First-principles data

InSeCl₇ in P1
functional: r2SCAN+D3(BJ)
average volume per atom: 28.1 Å³/atom

Ge4Si7C in P3m1, -1.5% biaxial strain in the (0001) plane
functional: PBEsol
energy relative to the unstrained structure: 5.580 meV per atom
⟨σ∥⟩ (tension positive): -3.034 GPa

wurtzite aluminum phosphide in P6₃mc, -1.5% biaxial strain in the (0001) plane
functional: PBEsol
cell length a: 3.801 angstrom
c-axis lattice parameter: 6.388 angstrom
density: 2.408 g/cm3
mean nearest-neighbour (NN) spacing: 2.344 angstrom
minimum first-shell distance around P: 2.344 angstrom
distance from phosphorus to the furthest atom in its first coordination sphere: 2.370 angstrom
experimental value: unstrained AlP (cubic, F-43m): density = 2.4 g/cm³ (300 K)

ReMoTe₄ in P2₁/m
functional: r2SCAN+D3(BJ)
cell length a: 6.292 angstrom
lattice parameter b: 3.467 angstrom
c-axis lattice parameter: 14.11 angstrom
density: 8.578 g/cm3
mean nearest-neighbour (NN) spacing: 2.698 angstrom
∠(a, c) of the conventional cell: 94.65 deg

Mo₂InKO₈ in P-3m1
functional: optB88-vdW
conduction-band effective mass: 2.98 m_0

Ti2PtAl3 in Cmmm
functional: LDA (VWN)
mean density of states in a window of roughly ±0.2 eV centred on EF: 0.696 states/eV per atom

Li2BaGeO4 in I-42m
functional: HLE16
conduction-band effective mass: 0.72 m_0

ZnRu₅Hf₄ in P4/mmm
functional: r2SCAN+SOC
theoretical VBM–CBM gap: 0.00 eV

Nb₂O₅ (niobium pentoxide) in Pmma, +2% biaxial strain in the (001) plane, other dimensions held
functional: r2SCAN
conduction-band effective mass: 0.58 m_0
experimental value: Nb2O5 (α): electron mass = 4 m_e (oxygen-deficient, n-type, Seebeck effect)

CaZrP2O8 in C2/m
functional: r2SCAN0
theoretical VBM–CBM gap: 6.78 eV

Al₃In₃Sb₄As₂ in P3m1
functional: PET-OMat-S (machine-learned potential)
ΔEf: -0.17 eV per atom

Ni₃Mo in R-3m
functional: PBEsol
polycrystalline P-wave velocity: 5.701 km/s
transverse sound velocity vt of the polycrystalline aggregate: 2.558 km/s
θD from the mean sound velocity: 377.5 K

PdAu4Ag3 in I4/mmm, +2.4% biaxial strain in the (001) plane
functional: HSE06
average volume per atom: 17.3 Å³/atom

SrCaPt4Sb4 in P4mm, +1.5% biaxial strain in the (001) plane
functional: rSCAN
remark: doubtful
mean density of states in a window of roughly ±0.2 eV centred on EF: 0.488 states/eV per atom

C₁₄H₁₄I₆Sn in Cc, at 3 GPa
functional: B3PW91
theoretical direct gap Eg,dir: 1.493 eV

Al₄Co₃Ru in P4/mmm
functional: MS-B86bl
mean density of states in a window of roughly ±0.2 eV centred on EF: 0.301 states/eV per atom

FeC₄O₄ in Ibam, +2% uniaxial strain along [100], other dimensions held
functional: rev-vdW-DF2
hole conductivity effective mass (directional harmonic mean): 2.477 m_0
energy relative to the unstrained structure: -0.003 meV per atom
uniaxial stress σ (positive in tension): 0.378 GPa

ordered Cs₁.₅Rb₀.₅O in P-4m2
functional: SevenNet-l3i5 (machine-learned potential)
remark: without LO-TO splitting
maximum zone-center phonon frequency (no LO-TO splitting): 223 cm-1

CaCsClBr₂ in Cmcm
functional: HSE06+BSE
lowest direct exciton binding energy: 0.954 eV
lowest dipole-allowed exciton energy: 5.135 eV
BSE refractive index at 589 nm: 1.881

C₃H₅N₉ in P-1
functional: PET-MAD-S 1.6+D3(BJ) (machine-learned potential)
average volume per atom: 9.6 Å³/atom
experimental value: volume = 9.92 Å³/atom (150 K, diffraction)

ordered AlP₀.₂Sb₀.₈ in I-4, at 3 GPa
functional: SCAN
hole conductivity effective mass (directional harmonic mean): 0.265 m_0

Al₄Ni₅W in P4/mmm
functional: PET-OMat-S (machine-learned potential)
GH: 72.78 GPa
Hill-averaged Young's modulus: 192.0 GPa
second-order elastic constant C11: 233.9 GPa
second-order elastic constant C12: 147.5 GPa
second-order elastic constant C13: 158.0 GPa
second-order elastic constant C33: 201.8 GPa

PtSSe in R-3m, R-3m order with 25% unlike pairs
functional: rev-vdW-DF2
average volume per atom: 20.2 Å³/atom

NiB4 in R-3m, -1.6% biaxial strain in the (0001) plane
functional: r2SCAN
mean density of states in a window of roughly ±0.2 eV centred on EF: 0.150 states/eV per atom
energy relative to the unstrained structure: 4.985 meV per atom
⟨σ∥⟩ (tension positive): -7.040 GPa